First-principles data

When ScZrSn4 (I41md) is calculated with r²SCAN, the cell volume per atom is 23.4 Å3/atom.
When cubic YRu₂ (Fd-3m) is calculated with r²SCAN, the cell volume per atom is 17.7 Å3/atom.
We ran r²SCAN on LaAuSb (P63/mmc) and found that its cell volume per atom is 27.1 Å3/atom. When it is measured, the volume is 26.13 Å³/atom (295 K, diffraction).
We ran r2SCAN+U on Co3(BO3)2 (R3c) and found that its cell volume per atom is 10.7 Å3/atom. Experiment gives Co3(BO3)2 (Pnnm) a volume of 9.49 Å³/atom (diffraction).
When trigonal Cu₂Te (P-3m1) is calculated with HSE06, the cell volume per atom is 21.1 Å3/atom.
We ran r²SCAN on orthorhombic PdIn₃ (Cmcm) and found that its cell volume per atom is 21.7 Å3/atom.
When orthorhombic Rb₄Cu₄Br₈Cl₃ (Cmmm) is calculated with r2SCAN+rVV10, the cell volume per atom is 26.6 Å3/atom.
When cubic K3Bi (Fm-3m) is calculated with r2SCAN+rVV10, the cell volume per atom is 38.8 Å3/atom. Experimentally, K3Bi (P63/mmc) has a volume of 45.17 Å³/atom (diffraction).
When inverse Heusler Fe₂RhSi is calculated with r²SCAN, the cell volume per atom is 12.0 Å3/atom.
When monoclinic As₂TeSe₂ (C2) is calculated with r²SCAN, the cell volume per atom is 30.6 Å3/atom.
When rhombohedral Cs₂KAg₃P₂ (R-3m) is calculated with r2SCAN+rVV10, the cell volume per atom is 29.9 Å3/atom.
When rhombohedral ordered Rb₀.₅Na₂.₅As (R-3m) is calculated with r2SCAN+rVV10, the cell volume per atom is 27.8 Å3/atom.
When tetragonal La₄Y₇Mg₇Cu₂ (P4mm) is calculated with r²SCAN, the cell volume per atom is 27.8 Å3/atom.
We ran HSE06 on orthorhombic BaAl₂B₂O₇ (Pmn2₁) and found that its cell volume per atom is 11.0 Å3/atom.
When Lu6Ta3N7 (R-3m) (no spin) is calculated with r²SCAN, the cell volume per atom is 13.7 Å3/atom.
We ran r²SCAN on rhombohedral NiMn₂Cr₃O₈ (R-3m) and found that its cell volume per atom is 10.5 Å3/atom.
We ran r2SCAN+U on cubic CsNiCl₃ (Pm-3m) and found that its cell volume per atom is 24.3 Å3/atom. Experiment gives CsNiCl3 (P63/mmc) a volume of 25.93 Å³/atom (100 K, diffraction).
We ran r²SCAN on orthorhombic NaAgMnTe₂ (Fdd2) and found that its cell volume per atom is 30.2 Å3/atom.
We ran r²SCAN on tetragonal NdMnCuGe₂ (I-4m2) and found that its cell volume per atom is 18.3 Å3/atom.
When Mn3Co6Sn2Te (Immm) is calculated with r²SCAN, the cell volume per atom is 13.3 Å3/atom.
When Mg2GeS4 (Pnma) is calculated with r²SCAN, the cell volume per atom is 20.6 Å3/atom.
We ran r²SCAN on ThZnSnO (P4/nmm) and found that its cell volume per atom is 19.6 Å3/atom.
We ran r²SCAN on hexagonal SnS (P6₃mc) and found that its cell volume per atom is 34.3 Å3/atom. In the lab, SnS (Pnma) shows a volume of 24.54 Å³/atom (diffraction).
We ran r2SCAN+U on monoclinic FeHPO₄·H₂O (P2₁) and found that its cell volume per atom is 10.6 Å3/atom.